Calculated properties

DFT-r2SCAN predicts that a neutral Sc monovacancy in Sc$_2$Se (No. 164) (27-atom supercell, Se-rich conditions) has an E$_f$ of 0.11 eV.

DFT-r2SCAN predicts that a (11$\bar{2}$0)-oriented surface of YbPt$_2$B (No. 180) (3.6 Å slab) has a mean nearest-neighbour (NN) spacing of 2.134 Å, a height difference between the highest and lowest nuclei in the film of 2.628 Å and a minimum atomic pair distance r$_{min}$ of 1.920 Å.

DFT-r2SCAN gives Ca$_3$Cu$_7$ZnAg (No. 166) a cell volume per atom of 16.6 A^3/atom.

DFT-r2SCAN gives the (010) surface of Bi4S5Se (C2/m) (8.1 Å film) a surface energy per unit area of 0.25 J/m^2.

DFT-HSE06 gives KMnO4 (Pnma) a length of lattice vector a of 9.115 Å, a unit-cell edge length b of 5.895 Å, a c-axis lattice parameter of 7.501 Å, a density ρ of 2.604 g/cm^3, a mean nearest-neighbour (NN) spacing of 1.782 Å and a minimum atomic pair distance r$_{min}$ of 1.573 Å. In experiments on KMnO4 (Pnma), a = 9.128, b = 5.728, c = 7.436 Å (diffraction, on the paper's own axes) and the density is 2.7 g/cm³ (orthorhombic, 298 K).

HSE06+D3 gives S-site Se in BH$_3$S (No. 26) (1 in every 12 substituted) a calculated largest energy gap near the Fermi level of 5.961 eV and a calculated energy gap between occupied and unoccupied states of 5.961 eV.

DFT-PBEsol predicts that the (100) surface of CuNiO2 (C2/m) (12.1 Å film) has a surface energy per unit area of 0.79 J/m^2.

DFT-PBEsol gives Te-site Se in FrTe (No. 55) (1 in every 16 substituted) a substitution energy of -0.12 eV.